Calculated properties

Q: What does HSE06@PBE give for MgCd3O4 (P3m1)?
A: The calculated band gap is 1.41 eV.

Task: estimate the rev-vdW-DF2 result for GeSb2Se2Te2 (R3m) ((0001)-plane biaxial strain: +1.6%, cell clamped out of plane) (remark: doubtful: the gap is so narrow that the bands may be crossed or inverted).
Answer: calculated band gap 0.11 eV

Q: What does HSE06@PBE give for Cd2SSe (P3m1) (+0.75% biaxial strain parallel to (0001))?
A: The calculated band gap is 1.63 eV.

Task: estimate the rev-vdW-DF2 result for PtSn3S7Se (P3m1).
Answer: calculated band gap 0.49 eV

Q: What does GGA-PBE give for PbB2GeO6 (R-3) (-0.5% biaxial strain parallel to (0001))?
A: The calculated band gap is 3.58 eV.

Q: What does GGA-PBE give for VWN2 (Imm2) (under uniaxial strain of +1.6% in the [001] direction)?
A: The calculated band gap is 0.00 eV.

Task: estimate the LDA (VWN) result for rhombohedral lanthanum aluminium oxide (R-3c) (+1% biaxial strain parallel to (0001)).
Answer: calculated band gap 3.96 eV
Measurements on unstrained LaAlO3 (perovskite, R-3c) find a band gap of 5.6 eV.

Q: What does PBE+D3 give for aluminium trichloride (AlCl3) (C2/m)?
A: The calculated band gap is 4.99 eV.

Task: estimate the HSE06@PBE result for BaSnF6 (R-3).
Answer: calculated band gap 7.85 eV

Task: estimate the GGA-PBEsol result for Ta3Nb3C2N4 (Cm).
Answer: calculated band gap 0.00 eV

Task: estimate the GGA-PBEsol result for AlH2F (P4/mmm) (lattice fixed to that of GaH2F).
Answer: calculated band gap 1.32 eV

Q: What does r²SCAN give for Ti2S3O (Amm2) (under uniaxial strain of -0.8% in the [010] direction)?
A: The calculated band gap is 0.00 eV.

Task: estimate the HSE result for cubic BaTiO3 (Pm-3m).
Answer: calculated band gap 3.19 eV
Experimentally, it has a band gap of 3.41 eV (thermal gap from high-temperature equilibrium conductivity (above 600 C), conductivity minimum vs PO2).

Q: What does r2SCAN+rVV10 give for AlBAs2 (P-6m2)?
A: The calculated band gap is 0.00 eV.

Task: estimate the DFT-LDA result for Sr2CuO2Br2 (I4/mmm).
Answer: calculated band gap 0.00 eV

Task: estimate the GGA-PBE result for CsAuCuCl3 (Ama2) (under uniaxial strain of +1.6% in the [100] direction).
Answer: calculated band gap 1.13 eV

Task: estimate the GGA-PBE result for TaMo5N6 (P-6m2).
Answer: calculated band gap 0.00 eV

Q: What does HSE06@PBE give for CsRbZrF6 (P-3m1) (under uniaxial strain of -0.75% in the [1-100] direction)?
A: The calculated band gap is 9.55 eV.

Q: What does HSE06@PBE give for SiGeN2O (Cc)?
A: The calculated band gap is 5.20 eV.

Q: What does GW (G0W0@PBE) give for 4H-stannic sulfide?
A: The calculated band gap is 1.92 eV.
When it is measured, the band gap is 2.22 eV (4-layer polytype, optical absorption).

Q: What does PBE0@PBE give for Al3GaO6 (R32)?
A: The calculated band gap is 7.39 eV.
Experimentally, Al3GaO6 (alloy, R-3c) has a band gap of 7.88 eV (film, XPS energy-loss onset).

Task: estimate the GGA-PBEsol result for layered Li2MnO3 (C2/m) (-0.75% uniaxial strain along [100]) (remark: not the ground state).
Answer: calculated band gap 1.42 eV
Measurements on unstrained Li2MnO3 (C2/m) find a band gap of 2.17 eV (powder, diffuse reflectance).

Task: estimate the HSE06@PBE result for wurtzite magnesium monoxide (P63mc).
Answer: calculated band gap 5.07 eV
In experiments on MgO (magnesia, Fm-3m), the band gap is 7.8 eV.

Task: estimate the r²SCAN result for Fe2Pt3Ni3 (P-4m2).
Answer: calculated band gap 0.00 eV

Task: estimate the GGA-PBEsol result for Te2MoO9 (P-3m1) (at 6 GPa).
Answer: calculated band gap 0.69 eV

Q: What does revPBE give for B2 AlPd?
A: The calculated band gap is 0.00 eV.

Q: What does HSE give for CeGdCuO4 (Cmcm)?
A: The calculated band gap is 0.00 eV.

Q: What does GGA-PBEsol give for Ge3Si (P63mc) (-2.4% biaxial strain parallel to (0001))?
A: The calculated band gap is 0.00 eV.

Task: estimate the HSE06@PBE result for Rb3Ge3Br2ClI6 (Cm) (+1.5% biaxial strain in the (001) plane, other dimensions held).
Answer: calculated band gap 1.06 eV

Q: What does r2SCAN+rVV10 give for Au6STeCl2 (C2)?
A: The calculated band gap is 0.00 eV.

Q: What does revTPSS give for MoCuAl10 (R-3)?
A: The calculated band gap is 0.00 eV.

Task: estimate the DFT-LDA result for Nb4CP3 (P3m1).
Answer: calculated band gap 0.00 eV